{"formula": "IrB₂", "sg": "Pmmn, orthorhombic", "xc": "r²SCAN", "lattice constant a [Å]": 3.147, "lattice constant b [Å]": 4.523, "lattice constant c [Å]": 4.015, "density [g/cm³]": 12.43, "mean distance to the nearest neighbour [Å]": 1.921}
{"formula": "β-LiAl", "sg": "Fd-3m, cubic", "xc": "r²SCAN", "lattice constant a [Å]": 6.343, "density [g/cm³]": 1.766, "mean distance to the nearest neighbour [Å]": 2.746, "shortest distance from Al to its first shell of neighbours [Å]": 2.746, "longest distance from Al to its first shell of neighbours [Å]": 2.746, "observed": "a = 6.37 Å (δ, cubic), density 1.725 g/cm³ (δ, cubic)"}
{"formula": "InS", "sg": "Pnnm, orthorhombic", "case": "-1.5% biaxial strain in the (010) plane", "xc": "r²SCAN", "lattice constant a [Å]": 4.637, "lattice constant b [Å]": 10.71, "lattice constant c [Å]": 3.904, "density [g/cm³]": 5.030, "mean distance to the nearest neighbour [Å]": 2.529, "shortest distance from S to its first shell of neighbours [Å]": 2.529, "observed": "InS (orthorhombic, Pnnm): a = 4.451, b = 10.65, c = 3.946 Å (single crystal, 275 K, single-crystal X-ray diffraction, on the paper's own axes); unstrained InS (Pnnm): density 5.18 g/cm³"}
{"formula": "Cs₃K₂AgSb₂", "sg": "R-3m, rhombohedral", "case": "-4.5% biaxial strain in the (0001) plane", "xc": "HSE06", "lattice constant a [Å]": 6.013, "lattice constant c [Å]": 30.20, "density [g/cm³]": 4.364, "mean distance to the nearest neighbour [Å]": 3.288, "shortest distance from K to its first shell of neighbours [Å]": 3.565, "longest distance from K to its first shell of neighbours [Å]": 3.806}
{"formula": "MgPtO3", "sg": "R3c", "xc": "HSE06", "lattice constant a [Å]": 5.128, "lattice constant c [Å]": 13.65, "density [g/cm³]": 8.569, "mean distance to the nearest neighbour [Å]": 2.002, "mean distance from Mg to its 6 nearest neighbours [Å]": 2.067}
{"formula": "Mo2CoB2", "sg": "Immm", "case": "+0.5% biaxial strain in the (001) plane", "xc": "r²SCAN", "lattice constant a [Å]": 3.171, "lattice constant b [Å]": 4.560, "lattice constant c [Å]": 7.055, "density [g/cm³]": 8.870, "mean distance to the nearest neighbour [Å]": 2.095, "shortest distance from B to its first shell of neighbours [Å]": 1.876, "observed": "Mo2CoB2 (Immm): a = 3.166, b = 4.568, c = 7.091 Å (powder XRD, on the paper's own axes)"}
{"formula": "BaAl₂O₄", "sg": "Ama2, orthorhombic", "case": "-1% biaxial strain in the (001) plane", "xc": "r²SCAN", "lattice constant a [Å]": 8.720, "lattice constant b [Å]": 9.033, "lattice constant c [Å]": 5.215, "density [g/cm³]": 4.128, "mean distance to the nearest neighbour [Å]": 1.885, "shortest distance from O to its first shell of neighbours [Å]": 1.741, "observed": "unstrained BaAl2O4 (P63): density 3.99 g/cm³"}
{"formula": "CsRbHCl", "sg": "R3m, rhombohedral", "xc": "HSE06", "lattice constant a [Å]": 4.627, "lattice constant c [Å]": 22.91, "density [g/cm³]": 2.989, "mean distance to the nearest neighbour [Å]": 3.211, "shortest distance from Rb to its first shell of neighbours [Å]": 3.151, "longest distance from Rb to its first shell of neighbours [Å]": 3.303}
{"formula": "BaAg₂Ge₂", "sg": "I4/mmm, tetragonal", "xc": "PBEsol", "lattice constant a [Å]": 4.569, "lattice constant c [Å]": 10.59, "density [g/cm³]": 7.486, "mean distance to the nearest neighbour [Å]": 2.772, "observed": "a = 4.58, c = 10.69 Å (ThCr2Si2 type)"}
{"formula": "Ge4SSeTe2", "sg": "R3m", "case": "at 1.5 GPa", "xc": "r²SCAN", "lattice constant a [Å]": 4.005, "lattice constant c [Å]": 41.46, "density [g/cm³]": 5.680, "mean distance to the nearest neighbour [Å]": 2.692, "shortest distance from Ge to its first shell of neighbours [Å]": 2.576, "longest distance from Ge to its first shell of neighbours [Å]": 3.192}
{"formula": "La2Pd2O5", "sg": "P42/m", "xc": "r²SCAN", "lattice constant a [Å]": 6.710, "lattice constant c [Å]": 5.625, "density [g/cm³]": 7.482, "mean distance to the nearest neighbour [Å]": 2.145, "shortest distance from O to its first shell of neighbours [Å]": 2.032, "longest distance from O to its first shell of neighbours [Å]": 2.371, "observed": "a = 6.686, c = 5.616 Å (powder), density 7.555 g/cm³ (powder, X-ray)"}
{"formula": "CdGaAsS", "sg": "R3m, rhombohedral", "case": "-2% biaxial strain in the (0001) plane", "xc": "r²SCAN", "lattice constant a [Å]": 3.970, "lattice constant c [Å]": 20.47, "density [g/cm³]": 5.157, "mean distance to the nearest neighbour [Å]": 2.403, "shortest distance from As to its first shell of neighbours [Å]": 2.428, "longest distance from As to its first shell of neighbours [Å]": 2.600}
{"formula": "TiPdAu", "sg": "I4mm, tetragonal", "case": "-1% biaxial strain in the (110) plane", "xc": "r²SCAN", "lattice constant a [Å]": 3.349, "lattice constant c [Å]": 8.427, "density [g/cm³]": 12.35, "mean distance to the nearest neighbour [Å]": 2.700, "shortest distance from Ti to its first shell of neighbours [Å]": 2.689, "longest distance from Ti to its first shell of neighbours [Å]": 2.903}
{"formula": "Sn4SiGe3", "sg": "R3m", "xc": "r²SCAN", "lattice constant a [Å]": 4.307, "lattice constant c [Å]": 42.56, "density [g/cm³]": 5.252, "mean distance to the nearest neighbour [Å]": 2.591}
{"formula": "Zr2S4Br3Cl", "sg": "P1", "xc": "r2SCAN+D3(BJ)", "lattice constant a [Å]": 6.665, "lattice constant b [Å]": 6.839, "lattice constant c [Å]": 7.135, "density [g/cm³]": 3.776, "mean distance to the nearest neighbour [Å]": 2.409, "mean distance from Zr to its 8 nearest neighbours [Å]": 2.666}
{"formula": "BaIrRhO6", "sg": "P312", "xc": "PBEsol", "lattice constant a [Å]": 5.268, "lattice constant c [Å]": 5.482, "density [g/cm³]": 6.662, "mean distance to the nearest neighbour [Å]": 2.013}